Task: estimate the PBEsol result for an atomically thin sheet of cobaltous bromide (+2.4% uniaxial strain along the shortest lattice vector).
Answer: density of states within about 0.2 eV of the Fermi energy 1.547 states/eV per atom, spin polarization near E$_{F}$ -90.55 %, max. atomic spin moment m$_{s}$ 2.365 Bohr magnetons, E(ε) − E(0) 0.877 meV/atom and uniaxial stress as force per unit width (positive for tension) 0.590 N/m

Task: estimate the SevenNet-l3i5 (machine-learned potential) result for MnP-type iron monoarsenide (-0.75% biaxial strain parallel to (100)).
Answer: E(ε) − E(0) 0.460 meV/atom and mean in-plane stress σ$_{∥}$ (positive = tensile) -0.768 GPa

Task: estimate the PBE result for CGe$_{2}$O$_{6}$ (C222, No. 21).
Answer: ΔE$_{f}$ -1.22 eV/atom

Q: What does PBE give for ZrTi2NbSi8 (Pm) (+2% uniaxial strain along [100], other dimensions held)?
A: The density of states within about 0.4 eV of the Fermi energy is 0.377 states/eV per atom, the E(ε) − E(0) is 4.396 meV/atom and the applied uniaxial stress (σ > 0 for tension) is 4.676 GPa.

Q: What does LDA give for ordered Ge$_{0.8}$Sn$_{0.2}$ (C2/m, No. 12)?
A: The ΔE$_{f}$ is 0.03 eV/atom.

Q: What does PBE+U give for NaFe$_{2}$AgF$_{7}$ (sodium iron silver fluoride) (Imma, No. 74)?
A: The ΔE$_{f}$ is -2.46 eV/atom.

Task: estimate the WC result for an atomically thin sheet of potassium fluoride.
Answer: EA 0.73 eV

Q: What does PBEsol give for CHfNTi (P4/mmm, No. 123)?
A: The ΔE$_{f}$ is -1.44 eV/atom.

Task: estimate the PBE result for CdZn11 (Pmm2) (remark: doubtful).
Answer: density of states within about 0.4 eV of the Fermi energy 0.253 states/eV per atom

Task: estimate the PBE result for InSbTe2 (I4/mcm) (on the lattice of InGaTe2).
Answer: calculated bandgap 0.00 eV

Q: What does PBEsol give for niobium monophosphide (Fm$\bar{3}$m, No. 225)?
A: The volume is 15.8 Å^3/atom.

Task: estimate the r²SCAN result for Na2Mn2TeO6 (C2/m).
Answer: magnetic moment 0.00 μB/atom

Task: estimate the Vashishta (force field) result for low quartz (silicon(IV) oxide) (-0.5% biaxial strain parallel to (0001)).
Answer: lowest optical-branch frequency at the BZ center (negative for an imaginary mode) 115.0 cm⁻¹

Q: What does HSE06 give for manganese monotelluride (Cmcm, No. 63) (+4.5% biaxial strain parallel to (001))?
A: The magnetic moment is 0.00 μB/atom.

Task: estimate the PBE+D3(BJ) result for NaMgAs (sodium magnesium arsenide) (P4/nmm, No. 129) (+1.2% biaxial strain parallel to (001)).
Answer: volume 22.7 Å^3/atom
Measurements on unstrained NaMgAs (P4/nmm) find a volume of 23.18 Å³/atom (diffraction).

Task: estimate the rSCAN result for 3C-carborundum (F$\bar{4}$3m, No. 216).
Answer: ΔE$_{f}$ -0.36 eV/atom
In the lab, it shows a formation enthalpy of -65.27 kJ/mol (β, 298.15 K).

Q: What does PBEsol give for Mg3Zn2O5 (R-3m) (at 2 GPa) (remark: doubtful)?
A: The hole eff. mass (directional harmonic avg.) is 1.098 mₑ.

Task: estimate the PBE+D3(BJ) result for MoPtSe$_{3}$Te (P3m1, No. 156).
Answer: volume 21.0 Å^3/atom

Q: What does rSCAN give for Pb$_{2}$FeNbO$_{6}$ (lead iron niobium oxide) (Fm$\bar{3}$m, No. 225) (without spin polarization)?
A: The calculated bandgap is 0.00 eV.
In experiments on PbFe0.5Nb0.5O3 (perovskite, Cm), the band gap is 2.67 eV (ceramic).

Q: What does r2SCAN+D3(BJ) give for ordered HgCl$_{0.5}$I$_{0.5}$ (I4mm, No. 107) (ε_[110] = +1%, uniaxial)?
A: The E(ε) − E(0) is 0.216 meV/atom and the applied uniaxial stress (σ > 0 for tension) is 0.289 GPa.

Task: estimate the PBE result for silicon(IV) sulfide (P3$_{1}$21, No. 152).
Answer: calculated bandgap 2.48 eV

Q: What does PBE+D3(BJ) give for Mo2SSe2Te (P3m1)?
A: The volume is 20.1 Å^3/atom.

Task: estimate the r²SCAN result for MgZn$_{2}$O$_{3}$ (magnesium zinc oxide) (Cm, No. 8) (+3.6% biaxial strain parallel to (100)).
Answer: electron effective mass 0.25 mₑ

Q: What does optB88-vdW give for wurtzite Si$_{0.5}$Ge$_{0.5}$?
A: The volume is 21.8 Å^3/atom.

Task: estimate the PBEsol result for AlAs$_{2}$B (R3m, No. 160) (cell parameters taken from GaBAs$_{2}$).
Answer: calculated bandgap 0.41 eV

Task: estimate the PET-OMat-S (machine-learned potential) result for B1 yttrium monoselenide.
Answer: bulk modulus 75 GPa
When it is measured, the bulk modulus is 82 GPa (powder, high-pressure energy-dispersive XRD).

Task: estimate the PBEsol result for ordered HfGe$_{0.5}$Si$_{0.5}$O$_{4}$ (I$\bar{4}$m2, No. 119) (cell parameters taken from Hf$_{2}$SnSiO$_{8}$).
Answer: hole eff. mass (directional harmonic avg.) 2.522 mₑ

Q: What does LAK give for PbSn$_{3}$O$_{8}$ (lead tin oxide) (Cmmm, No. 65)?
A: The electron effective mass is 0.17 mₑ.

Q: What does PBEsol give for LiMgBi (P4/nmm)?
A: The ΔE$_{f}$ is -0.40 eV/atom.

Task: estimate the WC result for B$_{2}$NP (R3m, No. 160).
Answer: electron effective mass 0.40 mₑ

Q: What does PBE give for As$_{2}$Ga$_{3}$P (Cm, No. 8)?
A: The volume is 22.7 Å^3/atom.

Task: estimate the LDA result for Na3LiBr4 (P-43m).
Answer: hole eff. mass (directional harmonic avg.) 1.486 mₑ